Calculated properties

Q: What does DFT-PBE give for D023 MnPd3 [I4/mmm, tetragonal] (spins alternating (100) planes)?
A: The crystal density is 10.30 g/cm^3 and the mean nearest-neighbour distance is 2.772 Å.

Task: estimate the DFT-PBEsol result for 2H-carborundum (started as wurtzite).
Answer: total-energy difference E − E_C2/m -671.2 meV/atom

Task: estimate the r²SCAN+rVV10 result for HfRuMoN3 [I4mm] (at 16 GPa).
Answer: density of electronic states g(E) within roughly 0.2 eV on either side of the Fermi level 0.577 states/eV per atom

Task: estimate the GFN1-xTB (tight binding) result for gallium(III) phosphide [R-3m, rhombohedral].
Answer: bulk elastic modulus 59 GPa
Measurements on GaP (zinc blende, F-43m) find a bulk modulus of 87.5 GPa (single crystal, single-crystal XRD in diamond anvil cell).